Simulation summary

We ran GLLB-SC on a 2D sheet of Cl₃In and found that its theoretical band gap is 6.76 eV.
When BiO₆Pb₂Ta (space group Amm2) is calculated with PBEsol, the energy of formation is -1.74 eV/atom.
When Ge₂IrPt₃Si₂ (space group Pm) is calculated with PBE, the volume is 16.0 Å³/atom.
We ran PBEsol on N₃Sc₂Y (space group P-3m1) (+1.6% uniaxial deformation along [1-100]) and found that its volume is 12.3 Å³/atom.
We ran LAK on PbS₂Zn (space group R-3m) and found that its hole mass (harmonic mean over directions) is 0.409 m_e.
We ran mBJ on PbCdSeTe (space group R3m) (at 6 GPa) and found that its theoretical smallest direct gap is 1.446 eV.
When Co₂NiRu₂Si₁₀ (space group R3m) (+3% (0001) biaxial strain) is calculated with PBEsol, the theoretical band gap is 0.00 eV.
We ran PBE on LuRbSe₂ (space group R-3m) (+1.5% uniaxial deformation along [0001]) and found that its lattice constant a is 4.152 Å, its lattice constant c is 24.29 Å, its density is 5.747 g/cm³, its mean distance to the nearest neighbour is 3.005 Å, its shortest distance from Lu to its first shell of neighbours is 2.852 Å and its longest distance from Lu to its first shell of neighbours is 2.852 Å. In the lab, unstrained LuRbSe2 (R-3m) shows a = 4.129, c = 23.614 Å (153 K, diffraction).